Calculated properties

| compound | space group | system | experimental value | functional | remark | result |
|---|---|---|---|---|---|---|
| Ta2WTi | No. 123 | - | - | PBEsol | - | volume 16.8 A^3/atom |
| YAgGe | No. 194 | - | - | HSE06 | - | volume 21.4 A^3/atom |
| La2Co2Si3Ge3 | No. 31 | 2 + 2 superlattice | - | PET-OMat-S (machine-learned potential) | - | volume 17.9 A^3/atom |
| Sc4CoZnAl2 | No. 166 | - | - | SevenNet-0 (machine-learned potential) | - | volume 18.2 A^3/atom |
| PtAg3 | No. 221 | - | - | PBEsol | doubtful | electronic DOS in a window of about ±0.4 eV centered on the Fermi energy 0.305 states/eV per atom |
| TaTiSi2 | No. 26 | 2 + 2 superlattice | - | LDA | doubtful: it includes the strain energy of another functional's geometry | heat of formation -0.67 eV/atom |
| CoNiCu2 | No. 44 | - | - | LDA | - | magnetic moment per atom 0.45 μB/atom |
| TaSeS | No. 8 | - | - | r²SCAN+D3(BJ) | - | electronic DOS in a window of about ±0.4 eV centered on the Fermi energy 0.456 states/eV per atom |
| KGdSe2 | No. 166 | - | - | mBEEF | - | maximum spin magnetic moment on a single atom 6.846 μ_B |
| WFeCo4 | F-43m | - | - | HSE06 | doubtful: it includes the strain energy of another functional's geometry | heat of formation 0.23 eV/atom |
| LaYMgAl | P4mm | - | - | revTPSS | - | electronic DOS in a window of about ±0.4 eV centered on the Fermi energy 0.781 states/eV per atom |
| Pt2Pd2Fe3Co3 | No. 25 | 1 + 1 superlattice | - | r²SCAN | - | magnetic moment per atom 1.58 μB/atom |
| NbWIr6 | P-3m1 | 2 + 2 superlattice | - | MACE-MPA-0 (machine-learned potential) | - | volume 14.9 A^3/atom |
| ζ-Ta4C3 | No. 166 | - | - | r²SCAN+SOC | doubtful: it includes the strain energy of another functional's geometry | heat of formation -0.76 eV/atom |
| Ba2ZrPbO6 | No. 12 | - | - | PBEsol | - | calculated energy gap 2.30 eV |
| K2CAs2 | C2/m | - | - | DD-r²SCANH | - | calculated energy gap 2.82 eV |
| Pd5Ru | Cmmm | - | - | PBEsol | - | heat of formation 0.11 eV/atom |
| MgIr2CoC | No. 123 | - | - | LDA | - | volume 12.0 A^3/atom |
| Sc2Hf4AsP | Amm2 | 1 + 1 superlattice | - | r²SCAN | - | theoretical density 9.442 g cm⁻³; mean nearest-neighbour distance 2.716 Å; a 8.494 Å; b-axis length 3.536 Å; c 10.65 Å; mean As–neighbor distance (9 nearest neighbors) 2.821 Å |
| Ba2Mg2BiSbH2 | P4mm | 1 + 1 superlattice | - | r²SCAN | - | volume 26.2 A^3/atom |
| SrCaIr2O6 | No. 38 | 1 + 1 superlattice | - | r²SCAN | - | mean Sr–neighbor distance (8 nearest neighbors) 2.541 Å |
| GdTaO4 | P2/c | - | - | HSE06 | - | maximum spin magnetic moment on a single atom 6.843 μ_B |
| Ta2RhAuCo2Cd2 | P-4m2 | 1 + 1 superlattice | - | PBEsol | - | theoretical density 13.73 g cm⁻³; mean nearest-neighbour distance 2.695 Å; a 4.094 Å; c 7.249 Å; mean Rh–neighbor distance (12 nearest neighbors) 2.758 Å; mean Au–neighbor distance (12 nearest neighbors) 2.818 Å |
| Ga2Al2PAs3 | Pmm2 | - | - | GFN1-xTB (tight binding) | - | volume 22.5 A^3/atom |
| Ti4ZnRh | No. 123 | 1 + 1 superlattice | - | HSE06 | doubtful: it includes the strain energy of another functional's geometry | heat of formation -0.47 eV/atom |
| Co2C | No. 58 | - | - | HSE06 | - | electronic DOS in a window of about ±0.4 eV centered on the Fermi energy 0.518 states/eV per atom |
| HfZrAl3 | No. 9 | 2 + 2 superlattice | - | LAK | doubtful: it includes the strain energy of another functional's geometry | heat of formation -0.53 eV/atom |
| CsScTe2 | No. 166 | - | - | PET-OMat-S+D3(BJ) (machine-learned potential) | - | elastic constant C44 22.83 GPa; highest Gamma-point phonon wavenumber of the calculated cell 234.6 cm-1; Poisson's ratio from the Hill-averaged bulk and shear moduli 0.251; longitudinal wave velocity of the polycrystalline aggregate 3.343 km/s; isotropic aggregate VS 1.929 km/s; Debye temperature derived from elastic moduli 195.2 K |
| InN | No. 216 | - | InN (P63mc): volume 15.39 Å³/atom (diffraction) | LDA | - | volume 15.0 A^3/atom |
| InSb2Se | - | ultrathin sheet, two layers, parallel, Sb over Sb | - | r²SCAN+D3(BJ) | - | electronic DOS in a window of about ±0.2 eV centered on the Fermi energy 0.356 states/eV per atom; bilayer binding energy 0.504 J/m^2 |
| MgHgCd2Se4 | I-4 | 1 + 1 superlattice | - | r²SCAN | - | heat of formation -0.80 eV/atom |
| ordered TiSe0.5S0.5 | No. 187 | 2 + 2 superlattice | - | TM | - | electronic DOS in a window of about ±0.4 eV centered on the Fermi energy 0.308 states/eV per atom |